Calculated properties

BEEF-vdW predicts that orthorhombic InSnF5 in Immm (+0.75% biaxial strain in the (001) plane) has a volume of 22 Å3/atom.
hybrid DFT (HSE06) predicts that monoclinic Na2CdSSe in Cm has a computed band-gap energy of 1.9 eV.
Experiment gives VMn2Ga (Fm-3m) an ordered moment of -1.28 μB (for Mn, 295 K, neutron diffraction at room temperature). DFT (LDA) predicts that tetragonal VMn2Ga in P4/mmm (remark: doubtful: the result may owe much to the strain of another method's geometry) has a density of electronic states g(E) within roughly 0.4 eV on either side of the Fermi level of 0.859 states/eV per atom, a spin polarization P close to the Fermi level of -43.54 % and a maximum site-projected spin moment of 1.703 μB.
HLE16 gives tetragonal Ba2SrHf2O7 in I4/mmm a computed minimum direct energy gap of 4.117 eV.
When Ti2Ag (I4/mmm) is measured, the formation enthalpy is -0.02384 eV/atom (powder, direct synthesis calorimetry). DFT (PBEsol) predicts that tetragonal Ti2Ag in I4/mmm has an E_form of -0.1 eV/atom.
SCAN gives tetragonal ordered K0.25Rb0.75MgBi in I4mm a CBM effective mass of 0.07 m_0.
DFT (PBEsol) gives orthorhombic IrPtSi2 in Pmc2_1 a density of electronic states g(E) within roughly 0.2 eV on either side of the Fermi level of 0.143 states/eV per atom, a G_Hill of 102.3 GPa, a Hill-averaged Young's modulus of 265.5 GPa, a VRH Poisson's ratio of 0.297, a polycrystalline longitudinal sound velocity of 5.282 km/s and a polycrystalline transverse sound velocity of 2.837 km/s.
r²SCAN+rVV10 gives orthorhombic RhNiCu2 in Pmm2 a density of electronic states g(E) within roughly 0.2 eV on either side of the Fermi level of 0.794 states/eV per atom, an average Fermi velocity of 3.190 10⁵ m/s, a spin polarization P close to the Fermi level of -47.70 % and a maximum site-projected spin moment of 0.755 μB.
DFT (r2SCAN) gives MgSiAsP in I212121 a total (electronic + ionic) dielectric constant of 10.
optPBE-vdW predicts that cubic Ba2Rh in Fm-3m (on the lattice of Sr2Rh) has a density of electronic states g(E) within roughly 0.2 eV on either side of the Fermi level of 0.783 states/eV per atom and an average Fermi velocity of 4.075 10⁵ m/s.
PET-MAD-S 1.6 (machine-learned potential) gives monoclinic Cs4AuCuAs2 in C2/m (+1.5% uniaxial strain along [100]) a volume of 36 Å3/atom.
DFT (PBEsol) predicts that tetragonal YPtAu2 in I4/mmm has a C13 of 124.8 GPa, a C33 of 197.6 GPa, a C44 of 63.42 GPa, a direction-averaged Drude plasma frequency of 4.858 eV, a basal-plane Drude plasma energy ħω_p of 4.950 eV and a Drude ħω_p (c-axis component) of 4.668 eV.
DFT (PBEsol) predicts that In2GaBi3 in Cm has a volumetric mass density of 9.198 g cm⁻³, an average nearest-neighbor distance of 2.991 Å, a length of lattice vector a of 6.490 Å, a b of 6.009 Å, a cell length c of 8.769 Å and an angle β between the conventional lattice vectors a and c of 102.0 deg.
hybrid DFT (HSE06) predicts that monoclinic BaSeO3 in P2_1/m has a computed minimum direct energy gap of 5.256 eV.
DFT (r2SCAN) gives hexagonal CsAcSe2 in P6_3/mmc (-0.8% biaxial strain in the (11-20) plane) a volume of 39 Å3/atom.
optB88-vdW predicts that tetragonal Rh3IrAl4 in P4/mmm has an E_form of -1.0 eV/atom.
LC-ωPBE gives In5GaNP4As in R3 a volume of 22 Å3/atom.
hybrid DFT (HSE06) predicts that Be4Zn4S7Se in P3m1 has a computed minimum direct energy gap of 4.134 eV.
DFT (r2SCAN) gives tetragonal AlNiCu in P4mm a lowest zone-center optical phonon frequency (negative if imaginary) of 128.6 1/cm.
DSH gives tetragonal PbTiO3 in P4mm (-1.2% uniaxial strain along [100]) a computed minimum direct energy gap of 4.214 eV.
PET-OMat-S (machine-learned potential) gives rhombohedral B7NAs6 in R3 a bulk modulus B_0 of 147 GPa.
DFT (LDA) predicts that AlBAs2 in P-4m2 (+1% biaxial strain in the (001) plane, other dimensions held) has a computed minimum direct energy gap of 0.706 eV.
DFT (r2SCAN) gives monoclinic Ru2RhAl in P2/m an E_form of -0.2 eV/atom.
PET-OMat-S+D3(BJ) (machine-learned potential) gives trigonal ordered Rb0.5K0.5AgSe in P-3m1 an E_form of -0.7 eV/atom.